Calculated properties

RhPt$_2$Ga$_2$ (space group Cmmm) / DFT (r2SCAN) / theoretical density: 14.21 g cm⁻³ / ⟨d$_{NN}$⟩: 2.567 Å / unit-cell parameter a: 2.953 Å / cell parameter along the b axis: 16.79 Å / cell length c: 2.982 Å / mean Ga–neighbor distance (13 nearest neighbors): 2.743 Å
SrPbH2O2ClBr (space group P3m1), 2 + 2 superlattice / DD-RSH-CAM / median of the energy distribution of optical transitions: 10.05 eV
CuHg$_2$GaSe$_4$ (space group I$\bar{4}$2m) / DFT (PBEsol) / average volume per atom: 25 Å3/atom
cubic BaZrO3 (space group Pm-3m) / MACE-MPA-0 (machine-learned potential) / E$_{form}$: -3.4 eV atom⁻¹ [experimental value: formation enthalpy = -1780 kJ/mol (298 K, Barin's thermochemical tables)]